Calculated properties

Calculations on NiAs-type MgS with r2SCAN yield a total magnetic moment per atom of 0.00 Bohr magnetons per atom.
With r2SCAN, we obtain for Ho₅Tl₃ (Pnma, no. 62) (remark: 4f moments left out) a maximum magnetic moment on an individual atom of 0.04 Bohr magnetons, a saturation magnetization of 0.03 T and an absolute value of the spin polarization at EF of 8 %.
Calculations on K2Ra2V3F12 (P-3m1) with r2SCAN+rVV10 (remark: the magnetic order is undecided) yield a total magnetic moment per atom of 0.00 Bohr magnetons per atom.
With r2SCAN+U+rVV10, we obtain for BrCl₄Cs₂Mn (P4/mmm, no. 123) a formation enthalpy of -1.77 eV per atom.
With r2SCAN+U, we obtain for NiMnO(AsO4) (C2/c) a total magnetic moment per atom of 0.25 Bohr magnetons per atom.
With PBE, we obtain for Y2Se3 (Fddd) a total magnetic moment per atom of 0.00 Bohr magnetons per atom.
With r2SCAN+rVV10, we obtain for O₄PbSc₂ (Pmmn, no. 59) a density of 5.86 g/cm^3, an energy above the convex hull of competing phases of 145 meV atom⁻¹ and a cohesive energy of 6.29 eV per atom.
Calculations on BaO₇Pr₂Sc₂ (P4₂/mnm, no. 136) with r2SCAN yield a formation enthalpy of -3.64 eV per atom.
With r2SCAN, we obtain for CGe₃Ti₂Zr₃ (P6₃/mcm, no. 193) a calculated VBM–CBM gap of 0.00 eV.
With r2SCAN+U, we obtain for Co₂O₆Te (P-31m, no. 162) a calculated lowest direct bandgap of 2.99 eV.
With r2SCAN+rVV10, we obtain for O₅P₂ (Cm, no. 8) a rigidity modulus of 37 GPa and a modulus of elasticity in tension of 92 GPa. Measurements on O5P2 (amorphous) find a shear modulus of 12.1 GPa and a Young's modulus of 31.3 GPa (293 K).
With PBEsol, we obtain for CsTaB2O6 (Amm2) a total magnetic moment per atom of 0.00 Bohr magnetons per atom.
Calculations on 1T-PtSe₂ (P-3m1, no. 164) with rev-vdW-DF2 yield a total magnetic moment per atom of 0.00 Bohr magnetons per atom.
With the Hubbard-I limit (on PBEsol, with multiplets scaled to measurement), we obtain for Ga₂Hg₂Sm (I4/mmm, no. 139) a 4f electron-addition energy relative to the Fermi level of 0.40 eV and a rare-earth valence (Hubbard-I) of 3.
Calculations on Al₂F₇K (P4/mbm, no. 127) with r2SCAN yield a density of 3.05 g/cm^3, an energy above the convex hull of competing phases of 5 meV atom⁻¹ and a cohesive energy of 5.15 eV per atom.
Calculations on TlNb2MoF6 (R-3m) with r2SCAN+U yield a density of 6.29 g/cm^3, an energy above the convex hull of competing phases of 583 meV atom⁻¹ and an electronic density of states at the Fermi level N(EF) of 0.28 per eV per atom.